Simulation summary

compound  symmetry  case  theory  remark  result  measured
I3 N1 Na6  Fm-3m  -  DFT-PBEsol  -  average electron effective mass 0.20 m0  -
ordered PbZr0.5Ti0.5O3  I4/m  -1.6% equibiaxial strain in (001)  DFT-PBEsol  -  calculated direct band gap 2.105 eV  -
rutile TiO2  P42/mnm  uniaxially strained by -2% along [100]  DFT-PBEsol  without LO-TO splitting  top zone-centre optical mode 800 cm^-1  unstrained TiO2 (P42/mnm): highest zone-centre phonon = 828 cm⁻¹ (300 K, polarised Raman)
CuPt-ordered Ga0.5Al0.5As  R3m  uniaxially strained by -1.5% along [0001]  GLLB-SC  -  calculated E_gap 1.3 eV  -
C1 Hf1 N2 Ti2  P3m1  +3% strain along the [0001] axis, no transverse cell relaxation  rSCAN  -  D(E) averaged from about 0.4 eV below to about 0.4 eV above EF 0.348 states/eV per atom  -
L12 LuAl3  -  -  rev-vdW-DF2  -  volume per atom 18 Å³/atom  -
Co1 Ni1 Pd1 Pt1  P4mm  -  EAM (force field)  -  Hill-averaged shear modulus GH 60.28 GPa; Young's modulus E in the Hill approximation 164.0 GPa; second-order elastic constant C11 291.6 GPa; second-order elastic constant C12 128.4 GPa; second-order elastic constant C13 174.4 GPa; second-order elastic constant C33 225.5 GPa  -
As1 P1 Sn1 Zn1  I212121  uniaxially strained by +1.5% along [001]  DFT-PBEsol  -  volume per atom 24 Å³/atom  -
bcc Nb  -  -  PBE+rVV10L  -  calculated E_gap 0.0 eV  band gap = 0 eV (a metal, no gap)
cubic antiperovskite Ca3NSb  -  -  GLLB-SC  -  average electron effective mass 0.25 m0  -
In2GaAs3  Imm2  +2% biaxial strain in the (001) plane  DFT-PBE  -  d_max from As to its first coordination shell 2.692 angstrom; out-of-plane strain normal to (001) -2.054 %  -
ordered MoSe0.5Te1.5  P3m1  -  DFT (LDA)  doubtful: it includes the strain energy of another functional's geometry  ΔHf -0.3 eV/atom  -